First-principles data

| Compound | Symmetry | System | Theory | Remark | Result | experimental value |
|---|---|---|---|---|---|---|
| WCrO4 | P-421m | - | PET-OMat-S (machine-learned potential) | doubtful: it relaxed to a cell whose proportions differ from the given one's by over 8%; without LO-TO splitting | highest zone-center phonon frequency 760 cm-1 | - |
| K5AuAs2 | P6_3/mmc, No. 194 | -0.8% biaxial strain in the (10-10) plane | DFT-PBEsol | - | lattice constant c 19.00 Å; density 3.384 g/cm³; mean distance to the nearest neighbour 2.969 Å; shortest distance from As to its first shell of neighbours 2.467 Å; longest distance from As to its first shell of neighbours 2.467 Å; strain normal to the (10-10) plane 0.537 % | unstrained K5AuAs2 (P63/mmc): a = 5.73, c = 19.216 Å (diffraction) |
| CoNiSnSi | P4mm, No. 99 | - | DFT-r2SCAN | - | mean Fermi velocity 3.545 10⁵ m/s | - |
| KLaSn2O6 | Amm2 | on the lattice of KLaTi2O6 | DFT-PBEsol | - | theoretical smallest direct gap 3.736 eV | - |
| NiPd | Pm-3m, No. 221 | at 1.5 GPa | DFT-r2SCAN | - | mean Fermi velocity 4.476 10⁵ m/s; spin polarisation near the Fermi level -75.06 %; largest spin moment on one atom 0.939 μB | - |
| ordered Mg0.5Zn0.5O | P3m1, No. 156 | +1.5% biaxial strain in the (0001) plane, other dimensions held | MACE-MPA-0 (machine-learned potential) | - | lowest optical phonon at the zone centre (negative if imaginary) 127.2 cm⁻¹ | - |
| ordered Ga1.5Al0.5BN3 | Cm, No. 8 | at 12 GPa | DFT-r2SCAN | - | hole mass (harmonic mean over directions) 0.717 m_e | - |
| B2 NiAl | Pm-3m, No. 221 | +0.5% biaxial strain in the (001) plane | MACE-MPA-0 (machine-learned potential) | - | lowest optical phonon at the zone centre (negative if imaginary) 271.9 cm⁻¹ | - |